DFT results

MACE-MPA-0 (machine-learned potential) gives GeO (R-3m) (on the lattice of NiO) an elastic constant C11 of -18.42 GPa, an elastic constant C12 of 171.0 GPa and an elastic constant C44 of -37.18 GPa. r²SCAN gives Ba2BiTaO6 (R-3) (remark: doubtful) a hole mass (harmonic mean over directions) of 0.405 m_e. AM05 predicts that Pb9Si7 (Cm) (on the lattice of Sn9Si7) has a computed band gap of 0.0 eV. r²SCAN predicts that Nb2CSi (No. 59) has a volume of 14 Å³/atom. PBEsol gives Pb2TiSnO6 (No. 25) a formation energy of -1.9 eV/atom. PBEsol gives In2GaAl2P5 (No. 160) (remark: doubtful) a mean electronic relative permittivity of 9.838 and a long-wavelength refractive index (mean over directions) of 3.137. TPSS gives W3MoSe8 (Imm2) (-1.5% biaxial strain in the (010) plane) (remark: doubtful) an electron effective mass of 0.42 m_e. LDA predicts that a free-standing 2D crystal of SnI2 has an ionization potential of 6.0 eV. PBE gives FePt2Ni9 (P4/mmm) (-1% uniaxial strain along [001]) a density of states within about 0.4 eV of the Fermi level of 1.273 states/eV per atom, a spin polarisation near the Fermi level of -54.51 %, a largest spin moment on one atom of 2.900 μB, an energy relative to the unstrained cell of 0.617 meV/atom and a uniaxial stress, positive in tension of -1.511 GPa. PBE gives YSc2InN4 (R3m) (+0.75% biaxial strain in the (0001) plane) an energy relative to the unstrained cell of 1.842 meV/atom and a mean in-plane stress, positive in tension of 3.022 GPa. PBE predicts that PdCuIn (No. 156) has a density of 9.658 g/cm³, a mean distance to the nearest neighbour of 2.666 Å, a lattice constant a of 4.372 Å, a lattice constant c of 2.959 Å and a mean distance from the Pd site to its 11 nearest neighbours of 2.870 Å. PET-OMat-S (machine-learned potential) gives WMoN2 (No. 156) a volume of 10 Å³/atom. PET-OMat-S (machine-learned potential) predicts that Ti6GaPb (No. 187) (uniaxial strain ∥ [11-20]: +1%) has an energy relative to the unstrained cell of 0.197 meV/atom and a uniaxial stress, positive in tension of -0.235 GPa. HSE06@PBE predicts that CdZn3O4 (Amm2) has a computed band gap of 1.9 eV. When CdZn3O4 (alloy, P63mc) is measured, the band gap is 2.46 eV (film, near-band-edge luminescence). rev-vdW-DF2 predicts that monoclinic MnSb2S4 (+1.5% equibiaxial strain in (001)) has a largest spin moment on one atom of 4.207 μB, an energy relative to the unstrained cell of 2.592 meV/atom and a mean in-plane stress, positive in tension of 1.258 GPa. PBE gives nickeline (NiAs) (No. 194) (under 5 GPa pressure) a resistivity times mean free path, ρλ (in the basal plane) of 8.467 10⁻¹⁶ Ω m² and a resistivity times mean free path, ρλ (along c) of 7.886 10⁻¹⁶ Ω m². GFN1-xTB (tight binding) predicts that rock-salt VC (No. 225) has a shear modulus (Hill average) of 113.8 GPa, a Young's modulus (Hill average) of 289.9 GPa, an elastic constant C11 of 401.3 GPa, an elastic constant C12 of 118.8 GPa, an elastic constant C44 of 98.50 GPa and a Poisson's ratio (Hill average) of 0.273. Measurements on VC (Fm-3m) find a shear modulus of 157 GPa (298 K), a Young's modulus of 430 GPa (polycrystal, ultrasonic) and a Poisson's ratio of 0.22 (298 K). MACE-MPA-0 (machine-learned potential) gives SnSiO4 (No. 3) a bulk modulus of 35 GPa. PBEsol gives TiNbI6 (No. 225) (under 1 GPa pressure) a volume of 41 Å³/atom. vdW-DF gives cubic SrTiO3 (Pm-3m) (remark: without LO-TO splitting) a highest zone-center phonon of 494 cm-1. In experiments on it, the highest zone-centre phonon is 546 cm⁻¹ (cubic perovskite, earlier experimental reports). r²SCAN gives B2 YZn (Pm-3m) a formation energy of -0.4 eV/atom. Experimentally, it has a formation enthalpy of -89.7 kJ/mol, or -0.465 eV per atom (give or take 0.023, extrapolated from higher temperatures, at 298 K, from the vapour pressure of zinc). PET-OMat-S (machine-learned potential) gives Li2VNbO6 (No. 225) a volume of 12 Å³/atom. PBEsol gives cubic perovskite CdZrO3 a lowest optical phonon at the zone centre (negative if imaginary) of -252.1 cm⁻¹. PET-OMat-S (machine-learned potential) gives Mn2ZnS3 (No. 15) (remark: not the ground state) a shear modulus (Hill average) of 38.84 GPa, a Young's modulus (Hill average) of 96.46 GPa, a highest zone-centre vibration of the computed cell of 261.2 cm⁻¹, an energy relative to the Immm order of -0.373 meV/atom, a Poisson's ratio (Hill average) of 0.242 and a longitudinal speed of sound in a polycrystal of 5.106 km/s. PET-OMat-S (machine-learned potential) gives EuAg5 (No. 191) (+1% equibiaxial strain in (0001)) an energy relative to the unstrained cell of 1.210 meV/atom and a mean in-plane stress, positive in tension of 0.865 GPa. PBE0@PBE predicts that YTaO4 (No. 115) has a computed band gap of 5.1 eV. When YTaO4 (phase not stated) is measured, the optical gap is 5.1 eV (undoped, absorption and luminescence spectra). SevenNet-l3i5 (machine-learned potential) gives In2Ga3N5 (No. 160) a shear modulus (Hill average) of 66.61 GPa, a Young's modulus (Hill average) of 174.0 GPa, an elastic constant C11 of 257.4 GPa, an elastic constant C12 of 101.3 GPa, an elastic constant C13 of 82.21 GPa and an elastic constant C33 of 299.3 GPa. PET-OMat-S (machine-learned potential) gives wurtzite InN (No. 186) a bulk modulus of 119 GPa. Experimentally, InN (P63mc) has a bulk modulus of 125 GPa (wurtzite, X-ray diffraction). PBE gives Al4SbAs3 (P-43m) a volume of 25 Å³/atom. PBE gives calcite CaCO3 (No. 167) a volume of 13 Å³/atom. When it is measured, the volume is 12.27 Å³/atom (diffraction). PBEsol gives MnFeNi2 (No. 44) a volume of 11 Å³/atom. RPBE predicts that CoCu5Sn6 (R-3) (+3% biaxial strain in the (0001) plane, other dimensions held) has a computed band gap of 0.0 eV.